First-principles data

In2TiF6 (P-3m1), +2.4% uniaxial strain along [1-100] by HSE06 => volume per atom 16.9 Å3/atom
triclinic C10H10Cl2HgN6O2 (No. 2), under 6 GPa by r2SCAN+D3(BJ) => a 3.460 angstrom, lattice parameter b 5.982 angstrom, lattice parameter c 14.03 angstrom, ρ 3.106 g/cm³, mean nearest-neighbor separation 1.263 angstrom, shortest H–X distance (X in the first shell) 1.013 angstrom [measured: C10H10Cl2HgN6O2 (P-1): a = 3.845, b = 6.417, c = 14.854 Å (single crystal, 298 K, single-crystal X-ray diffraction, on the paper's own axes)]
rhombohedral WTi5ZrN7 (No. 160) by SevenNet-l3i5 (machine-learned potential) => arithmetic mean of the Voigt and Reuss shear moduli 84.86 GPa, Young's modulus (Voigt–Reuss–Hill average) 230.3 GPa, single-crystal elastic constant C11 371.3 GPa, single-crystal elastic constant C12 179.3 GPa, single-crystal elastic constant C13 230.4 GPa, single-crystal elastic constant C33 403.4 GPa
Ga3AlPAs3 (P3m1) by HSE06 => calculated Eg 1.70 eV
orthorhombic C4H16Cl6N2Pt (No. 71), uniaxial strain ε = -1.6% along [100] by r2SCAN+D3(BJ) (remark: doubtful) => effective mass of electrons 1.62 m0
cubic ZnRhTe (No. 216), under biaxial strain of -1.2% in the (110) plane by PBEsol => volume per atom 18.7 Å3/atom
trigonal Sc6SeTe8 (No. 156), under biaxial strain of +1% in the (0001) plane by r2SCAN+rVV10 => ε⊥ (normal to the (0001) plane) -0.639 %
PtS2 (R-3m), at 8 GPa by HSE06+D3 => calculated Eg 1.43 eV [measured: PtS2 (P-3m1) at ambient pressure: band gap 0.7 eV (powder, quoted from Hulliger)]
orthorhombic Zn6SSe2Te3 (No. 25) by Stillinger-Weber (force field) => volume per atom 25.2 Å3/atom
tetragonal HfCrN (No. 129) by r2SCAN => a 3.103 angstrom, lattice parameter c 7.367 angstrom, ρ 11.45 g/cm³, mean nearest-neighbor separation 2.124 angstrom, shortest Cr–X distance (X in the first shell) 2.085 angstrom, largest Cr–ligand distance in the first coordination shell 2.085 angstrom
tetragonal TaZr4W5 (No. 123) by LDA => N(E) within ~0.2 eV of EF 1.422 states/eV per atom
tetragonal Ti4VN4 (No. 87) by PBEsol => N(E) within ~0.2 eV of EF 0.468 states/eV per atom, arithmetic mean of the Voigt and Reuss shear moduli 164.3 GPa, Young's modulus (Voigt–Reuss–Hill average) 406.0 GPa, single-crystal elastic constant C11 496.9 GPa, single-crystal elastic constant C12 162.0 GPa, single-crystal elastic constant C13 110.9 GPa